## Cr₂MnGeS₆ (space group R3, No. 146), R3 ordering, 75% unlike pairs
DFT (PBEsol) results
cell volume per atom: 16 Å^3/atom

## MnAcTeO₆ (space group P3̄1m, No. 162)
LAK results
remark: not the ground state
theoretical band gap Eg: 0.0 eV

## ordered Sn₀.₄Ge₀.₆Se₀.₄Te₀.₆ (space group Imm2, No. 44), uniaxial [001] strain of +1.5%
DFT (PBEsol) results
E_strained − E_unstrained: 0.740 meV atom⁻¹
σ_uniaxial (tensile > 0): 0.593 GPa

## CsKIn2F6 (space group R3), +2.4% biaxial strain in the (10-10) plane, other dimensions held
HSE06 hybrid DFT results
theoretical minimum direct band gap: 4.563 eV

## β-boron trioxide
BLYP results
remark: doubtful: it includes the strain energy of another functional's geometry
ΔEf: -2.4 eV atom⁻¹
experiment: B2O3 (phase not stated): formation enthalpy -1263.6 kJ/mol, or -2.6193 eV/atom (298 K)

## Au₃Ge (space group Imm2, No. 44)
PET-OMat-S (machine-learned potential) results
frequency of the lowest Γ-point optical mode (negative values denote imaginary frequencies): 45.75 cm^-1

## NaCl-type cadmium telluride, uniaxial [001] strain of +0.8%
WC results
density of states N(E) averaged over approximately EF ± 0.2 eV: 0.493 states/eV per atom
average band velocity magnitude at EF: 5.587 10⁵ m/s

## Hg₃BeS₂Se₂ (space group R3m, No. 160)
DFT (PBEsol) results
cell volume per atom: 24 Å^3/atom

## Mo₃ReSSe₇ (space group Pm, No. 6)
vdW-DF-C09 results
density of states N(E) averaged over approximately EF ± 0.4 eV: 0.245 states/eV per atom

## Y2FeAu (space group P4/mmm), -0.75% biaxial strain in the (001) plane
LDA+SOC results
remark: doubtful
total magnetic moment per atom: 0.0 Bohr magnetons per atom

## B2 TiPt, at 16 GPa
DFT (PBEsol) results
cell volume per atom: 14 Å^3/atom
experiment: TiPt (Pm-3m) at ambient pressure: volume 16.26 Å³/atom (diffraction)

## W4Ni (space group I4/m), -1% biaxial strain in the (001) plane
r2SCAN meta-GGA results
a-axis length: 6.778 Å
length of lattice vector c: 3.253 Å
density: 17.65 g/cm^3
average nearest-neighbour interatomic distance: 2.664 Å
shortest center-to-vertex distance in the Ni coordination polyhedron: 2.678 Å
maximum first-shell bond length around nickel: 2.678 Å

## Fr2AsOF5 (space group I4mm), at 4.5 GPa
HSE06 hybrid DFT results
theoretical minimum direct band gap: 5.374 eV
hole effective mass (harmonic mean over directions): 1.710 m0

## C₁₁H₂₀N₂O₃ (space group P1, No. 1)
rVV10 results
ΔEf: -0.4 eV atom⁻¹

## GeSi₁₃ (space group Cm, No. 8), at 1 GPa
r2SCAN meta-GGA results
cell volume per atom: 20 Å^3/atom

## Li₃ClI₂ (space group Imm2, No. 44)
DFT (PBEsol) results
electron band mass: 0.39 m0